Calculations on AgCu6In5 (No. 156) (P = 8 GPa) with r²SCAN yield a volume of 16.2 Å³/atom. With rigid-ion Morse (force field), we obtain for Zn2SnSiO6 (No. 14) a volume of 9.7 Å³/atom. With PBE+U, we obtain for sodium lanthanum titanate (No. 123) a volume of 12.2 Å³/atom. With PBE, we obtain for rock-salt InN (Fm-3m) a volume of 13.0 Å³/atom. Experimentally, InN (P63mc) has a volume of 15.39 Å³/atom (diffraction). With PBEsol, we obtain for L12 NbRu3 a volume of 14.3 Å³/atom. Calculations on NaPb2Se6I (Fm-3m) with PBE yield a volume of 29.8 Å³/atom. Calculations on 2H-MoTe2 (P63/mmc) (+2.4% uniaxial strain along [1-100]) with r2SCAN+rVV10 yield a volume of 26.0 Å³/atom. When unstrained MoTe2 (P63/mmc) is measured, the volume is 24.96 Å³/atom (diffraction). Calculations on GeSiS4 (I-4) (-1% biaxial strain in the (001) plane) with SevenNet-l3i5 (machine-learned potential) yield a volume of 24.1 Å³/atom. Calculations on RuCo2Si6 (No. 164) ((11-20) in-plane biaxial strain of -1%) with MACE-MPA-0 (machine-learned potential) yield a volume of 13.6 Å³/atom. Calculations on wurtzite boron nitride (P = 4 GPa) with GFN1-xTB (tight binding) yield a volume of 5.8 Å³/atom. When BN (F-43m) at ambient pressure is measured, the volume is 5.91 Å³/atom (diffraction). With r²SCAN, we obtain for RhNiAl2 (No. 123) ((001) in-plane biaxial strain of -3.6%) a volume of 12.3 Å³/atom. With WC, we obtain for nickel (No. 225) (P = 4.5 GPa) a volume of 10.3 Å³/atom. In the lab, Ni (Fm-3m) at ambient pressure shows a volume of 10.94 Å³/atom (diffraction).